Calculated properties

[DFT-LDA] Mg4 P2 Se1 (P4/mmm): average volume per atom = 21 Å³ per atom
[HSE06@PBE] Na3AsS4 (P-43m), on the lattice of Na3TaS4: calculated smallest valence-to-conduction band gap at the same k-point = 3.944 eV
[PBE+D3(BJ)] Mo1 Se4 Sn1 (P-3m1), pressure: 1 GPa: length of lattice vector a = 3.491 angstrom, c-axis length = 24.52 angstrom, crystallographic density Dx = 6.809 g/cc, mean nearest-neighbour (NN) spacing = 2.640 angstrom, shortest Mo–neighbor distance in the first coordination shell = 2.574 angstrom, longest Mo bond length in the first coordination shell = 2.576 angstrom
[PET-MAD-S 1.6 (machine-learned potential)] O5 Ta1 V1 (Cmcm): average volume per atom = 16 Å³ per atom [experiment: O5 Ta1 V1 (Pnma): volume 16.19 Å³/atom (diffraction)]
[GFN1-xTB (tight binding)] Cd1 Ga4 Mg1 O8 (F-43m): average volume per atom = 12 Å³ per atom
[DFT-LDA] Cd4HgTe5 (Imm2), +1.5% uniaxial strain along [100]: average volume per atom = 33 Å³ per atom
[vdW-DF-cx] Hg1 Mg1 S2 (R3m): K0 = 57 GPa
[DFT (PBE)] In1 Li1 O1 (P-42m): mean density of states in a window of roughly ±0.4 eV centred on EF = 0.274 states/eV per atom
[r2SCAN meta-GGA] Os1 Sb2 (Pnnm): lowest zone-center optical phonon frequency (negative if imaginary) = 98.77 cm^-1
[DFT-LDA] Bi2Te3, sheet: lowest zone-center optical phonon frequency (negative if imaginary) = 40.89 cm^-1
[DFT (PBEsol)] alpha-PbO2-type GeO2 (Pbcn): static dielectric constant κ = 14 [experiment: GeO2 (P42/mnm): static permittivity 14.5 (single crystal, in the basal plane, infrared reflectance)]
[LAK] Al2 In3 N6 Sc1 (P31m): ΔEf = -0.9 eV atom⁻¹
[SevenNet-0 (machine-learned potential)] Hf3SiO8 (Immm), -1.6% uniaxial strain along [010]: average volume per atom = 11 Å³ per atom
[DFT (PBEsol)] Bi1 O3 Tl1 (Pbcm), constrained to the TlVO3 lattice: mean nearest-neighbour (NN) spacing = 2.107 angstrom, average distance from the Bi site to its 4 nearest neighbors = 2.257 angstrom
[DFT-LDA] Mo1 Ta1 Te4 (P-6m2) (remark: doubtful: it includes the strain energy of another functional's geometry): ΔEf = -0.3 eV atom⁻¹
[DFT-LDA] Cu1 Ga1 Se1 Te1 (I2_12_12_1), (001)-plane biaxial strain: +1%: total energy per atom referenced to zero strain = 1.217 meV per atom, avg. in-plane stress (+ = tension) = 0.828 GPa
[r2SCAN meta-GGA] Co1 Fe1 Ni1 Pt1 (Pm), -2.25% strain along the [100] axis, no transverse cell relaxation: mean density of states in a window of roughly ±0.4 eV centred on EF = 0.761 states/eV per atom, spin polarization near the Fermi level = -58.94 %, largest local magnetic moment (spin contribution) = 3.028 μ_B
[PBE+D3(BJ)] Cu3 Mg1 S4 (P4mm), pressure: 16 GPa: mean density of states in a window of roughly ±0.2 eV centred on EF = 0.303 states/eV per atom
[r2SCAN meta-GGA] MgSnN2 (R3m): elastic constant C44 = 50.18 GPa, polycrystalline Poisson's ratio ν (Hill average) = 0.291, polycrystalline longitudinal sound velocity = 6.479 km/s, isotropic aggregate VS = 3.516 km/s, Debye temperature (elastic) = 483.8 K
[DFT (PBEsol)] La1 O12 Sb5 (R-3m): average electron effective mass = 1.28 m_0
[DFT (PBEsol)] perovskite MgGeO3, +1.5% [001] uniaxial strain (remark: doubtful): orientationally averaged effective hole mass (harmonic average) = 1.476 m_0
[DFT (PBE)] Si9 Sn7 (P3m1): mean density of states in a window of roughly ±0.4 eV centred on EF = 0.295 states/eV per atom
[DFT (PBE)] Ga1 N3 Y2 (P3m1): ΔEf = -1.0 eV atom⁻¹
[PBE+U] Ba1 Mn4 O12 Sr3 (P-6m2): total magnetic moment per atom = 0.0 μB per atom